Computed values

Q: What does PBE0@PBE give for the (100) surface of CdSn2O3 in C2/m (9.1 Å film)?
A: The calculated energy band gap is 3.04 eV.

Task: estimate the GGA-PBEsol result for the TiNiSi4 (11-20) surface in R-3m, #166 (7.3 Å film).
Answer: surface energy σ 1.64 J/m^2

Q: What does HSE06@PBE give for a neutral S-on-Te antisite (site 2 of 3) in ordered Sb2S1.5Te1.5 in Cm, #8 (30-atom cell)?
A: The calculated largest Eg near the Fermi energy is 0.430 eV and the calculated E_gap (HOMO-LUMO) is 0.430 eV.

Task: estimate the GGA-PBE result for the Ru2CoNi3Al6 (010) surface in Cmmm, #65 (6.2 Å film).
Answer: N(E) within ~0.2 eV of EF 0.535 states/eV per atom

Task: estimate the revPBE+D3 result for a (110) film of AlAs (about 14 Å thick, with N for the outermost As).
Answer: work function φ 4.58 eV

Task: estimate the vdW-DF2 result for the ordered Hf0.5Zr0.5O2 (001) surface in P2_1/c, #14 (5.4 Å film) (remark: doubtful: it includes the strain energy of another functional's geometry).
Answer: surface energy σ 1.40 J/m^2

Q: What does r2SCAN meta-GGA give for the WCr2Si6 (001) surface in C222, #21 (6.4 Å film) (remark: doubtful)?
A: The calculated energy band gap is 0.00 eV.

Task: estimate the GGA-PBEsol result for a neutral Al-on-Cd antisite in Ti4CdAlC2 in P-6m2, #187 (32-atom cell, from the pure elements).
Answer: defect formation enthalpy ΔHf -0.41 eV

Task: estimate the DFT-LDA result for ordered Hf0.5Ti0.5SSe in P2/m, #10.
Answer: N(E) within ~0.4 eV of EF 0.231 states/eV per atom

Q: What does revPBE give for the (001) surface of Au in Fm-3m (14.6 Å film)?
A: The N(E) within ~0.2 eV of EF is 0.241 states/eV per atom.

Task: estimate the GGA-PBEsol result for the NbMo5 (010) surface in Cmmm, #65 (4.5 Å film).
Answer: calculated energy band gap 0.00 eV

As measured, Rb2PdC2 (P-3m1) has a smallest direct gap of 2.77 eV (powder, diffuse reflectance).
Task: estimate the GGA-PBE result for Rb2PdC2 in P-3m1.
Answer: calculated minimum direct band gap 1.543 eV